{"compound": "monoclinic SrW₂O₆", "space_group": "C2/m, No. 12", "method": "r2SCANh", "static relative permittivity": 12.7}
{"compound": "tetragonal PdB₂O₄", "space_group": "I4̄2d, No. 122", "method": "r2SCAN0", "static relative permittivity": 5.6}
{"compound": "tetragonal Mg₄Te₃Se", "space_group": "P4̄m2, No. 115", "method": "r2SCAN+rVV10", "static relative permittivity": 7.2}
{"compound": "triclinic BiTiNbO₆", "space_group": "P1, No. 1", "method": "DFT-HSE06", "static relative permittivity": 38.8}
{"compound": "monoclinic Ba₈Mn₈O₂₁", "space_group": "Pm, No. 6", "method": "r2SCAN+U, with HSE06's ε∞", "static relative permittivity": 16.6}
{"compound": "monoclinic barium pentatitanate (BaTi₅O₁₁)", "space_group": "P2₁/c, No. 14", "method": "r2SCANh", "static relative permittivity": 46.4, "experiment": "static permittivity = 42 (monoclinic, ceramic, microwave frequency)"}
{"compound": "cubic calcia (CaO)", "space_group": "F4̄3m, No. 216", "method": "DFT-HSE06", "static relative permittivity": 6.6, "experiment": "CaO (Fm-3m): static permittivity = 11.1 (infrared dielectric response)"}
{"compound": "trigonal Sc₂In₄O₉", "space_group": "P3̄c1, No. 165", "method": "DFT-r2SCAN", "static relative permittivity": 14.1}
{"compound": "langasite-type strontium tantalum gallium silicate", "method": "r2SCANh", "static relative permittivity": 13.1, "experiment": "static permittivity = 11.8 (langasite type, single crystal, along a, 298 K)"}
{"compound": "KInTe2", "space_group": "I4/mcm", "method": "DFT-HSE06", "static relative permittivity": 10.6}
{"compound": "sillenite Bi₁₂GeO₂₀", "method": "DFT-r2SCAN", "static relative permittivity": 37.5, "experiment": "static permittivity = 38 (point group 23, single crystal)"}
{"compound": "Sn3GeO5", "space_group": "P21", "method": "r2SCANh", "static relative permittivity": 31.2}
{"compound": "3R-silver indium oxide", "method": "r2SCANh", "static relative permittivity": 8.1}
{"compound": "KZrF5", "space_group": "P-1", "method": "PBE0", "static relative permittivity": 10.6}
{"compound": "SrMg2Ga2N4", "space_group": "Cm", "method": "DFT-r2SCAN", "static relative permittivity": 15.9}
{"compound": "Ba3SeO6", "space_group": "R-3", "method": "HSEsol", "static relative permittivity": 17.7}
{"compound": "ε-Ag2V4O11", "space_group": "C2/m", "method": "DFT-HSE06", "static relative permittivity": 77.9}
{"compound": "triclinic CuWO4", "space_group": "P-1", "method": "r2SCAN+U, with HSE06's ε∞", "static relative permittivity": 15.3}
{"compound": "orthorhombic Pb₇Zr₃O₂₀", "space_group": "Cmmm, No. 65", "method": "DFT-r2SCAN", "static relative permittivity": 21.5}
{"compound": "tetragonal ZnBeTe₂", "space_group": "P4̄m2, No. 115", "method": "r2SCANh", "static relative permittivity": 9.1}
{"compound": "anatase titanium(IV) oxide", "space_group": "I4₁/amd, No. 141", "method": "DFT-r2SCAN", "static relative permittivity": 47.0, "experiment": "static permittivity = 31 (anatase, 298 K, at 1 MHz)"}
{"compound": "orthorhombic LaAuO₃", "space_group": "Pbcm, No. 57", "method": "DFT-r2SCAN", "static relative permittivity": 13.7}
{"compound": "YZrF7", "space_group": "P21", "method": "r2SCAN0", "static relative permittivity": 7.3}
{"compound": "rhombohedral Na₂Zr(OH)₆", "space_group": "R3, No. 146", "method": "r2SCAN+rVV10", "static relative permittivity": 18.8}
{"compound": "tetragonal Ga₂TeS₂", "space_group": "I4₁md, No. 109", "method": "r2SCANh", "static relative permittivity": 8.1}
{"compound": "orthorhombic calcium pyroantimonate (Ca₂Sb₂O₇)", "space_group": "Imma, No. 74", "method": "DFT-r2SCAN", "static relative permittivity": 16.6}
{"compound": "triclinic La₄As₂O₉", "space_group": "P1, No. 1", "method": "r2SCANh", "static relative permittivity": 9.7}
{"compound": "HgZn3Se4", "space_group": "Pmn21", "method": "HSEsol", "static relative permittivity": 10.4}
{"compound": "rhombohedral BiFeO3", "space_group": "R3c", "method": "r2SCAN, with HSE06's ε∞", "static relative permittivity": 43.3, "experiment": "static permittivity = 40 (300 K, at 9.4 GHz)"}
{"compound": "trigonal InCrTeO₆", "space_group": "P3̄1c, No. 163", "method": "r2SCAN, with HSE06's ε∞", "static relative permittivity": 10.8}
{"compound": "TaNbO5", "space_group": "Pnma", "method": "DFT-HSE06", "static relative permittivity": 59.2}
{"compound": "BaSi(PO4)2", "space_group": "C2/m", "method": "r2SCAN0", "static relative permittivity": 7.6}